DFT results

* Fe5Si3 (P6_3/mcm), (0001)-oriented surface: DFT-r2SCAN work function 4.0 eV
* Cu6ThO8 (Fm-3m): DFT-r2SCAN bulk modulus 136 GPa
* Zn2SnTe4 (Pmn2_1), (101)-oriented surface: r2SCAN+rVV10 surface energy 0.4 J/m²
* Sc2Rh4IrAlB2 (P4/mbm): DFT-r2SCAN energy of formation -1.0 eV per atom
* Mn3Pd (Pmmn): DFT-r2SCAN theoretical band gap 0.0 eV
* SrLa2CuO5 (C2/m): DFT-r2SCAN volume 15 Å³ per atom
* Cu5MnRh6O13 (P-6m2): r2SCAN+U gain of the lowest order found, collinear or not, over the try's own 32.5 meV per magnetic atom, gain of a non-collinear order with the crystal held 23.2 meV per magnetic atom, angle between the nearest spins that lie on no one line 120 °, gain of a non-collinear order over the lowest collinear one 22.1 meV per magnetic atom, gain of a non-coplanar order over the lowest flat or collinear one 0.0 meV per magnetic atom, magnetisation with spins free to turn 0.00 T
* Tl2BaTe2O8 (R-3m): DFT-r2SCAN shear modulus 7 GPa, Young's modulus 21 GPa
* Sc2W (P4/nmm): DFT-r2SCAN energy of formation 0.1 eV per atom
* ZrFe2Si2 (I4/mmm): DFT-r2SCAN energy of formation -0.6 eV per atom
* gamma-indium(III) selenide (P6_1): r2SCANh theoretical band gap 2.1 eV [experimental value: band gap 1.81 eV (γ)]
* Cr3Co7Ga6 (P-4m2): DFT-r2SCAN net moment 0.3 μB per atom
* Zr2FeNi (Pmma), double counting: fixed, bands: pbesol, kelvin: 600: PBEsol+DMFT at 600 K with a fixed double counting, paramagnetic paramagnet's gap by DMFT 0.0 eV, mass enhancement by DMFT 1.45, electronic heat capacity coefficient γ by DMFT, per formula unit 16.8 mJ/(mol K²), paramagnet's largest lasting local moment along one axis by DMFT 0.70 μB, largest instantaneous local moment along one axis by DMFT 1.92 μB
* Co5Cu3Be6 (P4/mmm): DFT-r2SCAN theoretical band gap 0.0 eV
* Mn3CrO6 (Ia-3): DFT-r2SCAN gain of a non-collinear order over the lowest collinear one 4.2 meV per magnetic atom, gain of a non-collinear order with the crystal held 5.2 meV per magnetic atom, gain of a non-coplanar order over the lowest flat or collinear one 0.9 meV per magnetic atom, gain of the lowest order found, collinear or not, over the try's own 4.2 meV per magnetic atom, angle between the nearest spins that lie on no one line 35 °, net moment per magnetic atom with spins free to turn 0.00 μB
* CuScSiS4 (I-4): DFT-r2SCAN energy of formation -1.1 eV per atom
* CuAuS (Cmcm): derived from AFQMC on cohesion (with the RPA's size correction) correlation contribution to the cohesive energy 1.96 eV per atom
* CaNF (C2/m): DFT-r2SCAN energy of formation -2.4 eV per atom
* calcium selenite (CaSeO3) (P2_1/m): r2SCAN+U net moment 0.0 μB per atom
* scandium dihydrogen phosphate (Sc(H2PO4)3) (R3c), (11-20)-oriented surface: r2SCAN+rVV10 ionization potential 7.5 eV
* CuFeBr4 (P-42c): r2SCAN+U+rVV10 energy of formation -0.6 eV per atom
* ZrSnGe2 (Pmm2): DFT-r2SCAN theoretical band gap 0.0 eV
* Mg3NiO4 (Pm-3m): r2SCAN+U theoretical band gap 3.9 eV
* potassium ferrite (KFeO2) (Pna2_1): r2SCAN+U volume 16 Å³ per atom [experimental value: KFeO2 (Pbca): volume 15.55 Å³/atom (diffraction)]
* Be2AsN3 (Cmc21): DFT-HSE06 theoretical least direct gap 5.46 eV
* Ag3CuTeS (I4_1md): HSE06+D3 net moment 0.0 μB per atom
* Sc2CF2 (P-3m1): r2SCAN+rVV10 net moment 0.0 μB per atom
* Cr2Ru2O11 (R-3c): r2SCAN+U+rVV10 bulk modulus 35 GPa
* PrTh3 (Pm-3m), (111) surface: DFT-r2SCAN surface energy 1.0 J/m²
* BiGeRuO6 (P312): r2SCAN+rVV10 volume 12 Å³ per atom
* Ni3Fe8TeO18 (P3): r2SCAN+U density 5.61 g/cm³, energy above competing phases 20 meV/atom
* PAt3O4 (Cccm): r2SCAN+rVV10 density 5.42 g/cm³, energy above competing phases 140 meV/atom, states at Fermi level 0.28 per eV per atom